Crystal	Symmetry	Method	Atomic volume [Å3/atom]	measured
BiO2	Pna2_1	r²SCAN	14.8	BiO2 (P21/m): volume = 23.80 Å³/atom (298 K, diffraction)
MnCrSbO6	P-421m	r2SCAN+U	10.3	-